Formula; Symmetry; Functional; Bulk elastic modulus [GPa]; expt.
rhombohedral Ca2 Ni3 Rh1; No. 166; r2SCAN; 111; -
tetragonal Cu1 Fe1 Pd2; No. 139; r2SCAN; 180; -
Zn2NiSbO6; P21/m; r2SCAN+U; 177; -
elpasolite Cs2NaScF6; -; r2SCAN; 41; -
cubic Mn5 Ni1 S8; No. 216; r2SCAN; 74; -
KCu2TaSe4; Ama2; r2SCAN+rVV10; 27; -
cubic Er1 Ga3 Ru1; No. 221; r2SCAN; 125; -
tetragonal Dy1 Ge2 Pd2; No. 139; r2SCAN; 125; -
Ba6RhPt2; Pnnm; r2SCAN; 20; -
hexagonal C2 Cu1 S1 Sc4; No. 187; r2SCAN; 114; -
Sc2IrGe; P21/m; r2SCAN; 113; -
trigonal Al2 O6 W1; No. 162; r2SCAN; 270; -
trigonal Pd1 Sr2 Zn6; No. 164; r2SCAN; 54; -
Nb2V4W3; P-3m1; r2SCAN; 227; -
Sr2Pd3AlSi4; P-4m2; r2SCAN; 99; -
Co2AlB2; Cmmm; r2SCAN; 229; -
CuC6H8O4·2H2O; P-1; r2SCAN+rVV10; 34; -
tetragonal Au4 Cu1 Mg3; No. 123; r2SCAN; 104; -
orthorhombic Al2 Mg1 Sr1 Zn1; No. 44; r2SCAN; 51; -
orthorhombic La2 Te5; No. 63; r2SCAN+rVV10; 47; -
PdSO4; P42/m; r2SCAN; 34; -
hexagonal C2 Ge1 Hf4 P1; No. 187; r2SCAN; 176; -
Nb3Te4; P63/m; r2SCAN+rVV10; 66; bulk modulus = 70 GPa (synchrotron powder X-ray diffraction in a diamond anvil cell)
Ni5Rh3; I-4m2; r2SCAN; 227; -